{"formula": "HfZr2CoNi2Al3", "sg": "Amm2", "case": "+2% biaxial strain in the (001) plane", "xc": "r²SCAN", "lattice parameter along the a axis [Å]": 3.582, "unit cell dimension b [Å]": 11.99, "c [Å]": 6.691, "density [g/cm^3]": 7.144, "average nearest-neighbor distance [Å]": 2.561, "distance from aluminum to the closest atom in its first coordination shell [Å]": 2.447}
{"formula": "Mo", "case": "-2.4% uniaxial strain along [001]", "xc": "PET-MAD-S 1.6 (machine-learned potential)", "atomic volume [A^3/atom]": 15.6, "experiment": "unstrained Mo (Im-3m): volume 15.58 Å³/atom (diffraction)"}
{"formula": "SnRuMn₂", "sg": "F4̄3m", "case": "spins up-up-down-down", "xc": "r²SCAN", "net magnetic moment μ [μ_B/atom]": 0.00}
{"formula": "CoAg₂SiTe₄", "sg": "I4̄2m", "xc": "r²SCAN", "N(E) within ~0.2 eV of EF [states/eV per atom]": 0.210, "spin polarization around the Fermi energy [%]": -88.86, "largest local spin magnetic moment μ_spin [μ_B]": 2.303}
{"formula": "Ag2CuAl", "sg": "P4/mmm", "xc": "EAM (force field)", "bulk modulus B [GPa]": 123}
{"formula": "RuCuCe₂Si₂", "sg": "P4̄m2", "xc": "GGA-PBEsol", "net magnetic moment μ [μ_B/atom]": 0.20}
{"formula": "BeHgMgS3", "sg": "Imm2", "xc": "HSE", "theoretical direct gap Eg,dir [eV]": 2.583, "median ħω of optical transitions [eV]": 7.378}
{"formula": "ZnLu₃N", "sg": "P4/mmm", "xc": "GGA-PBEsol", "density [g/cm^3]": 10.82, "average nearest-neighbor distance [Å]": 2.466, "lattice parameter along the a axis [Å]": 3.373, "c [Å]": 8.153, "mean first-shell distance at the Lu site [Å]": 2.366}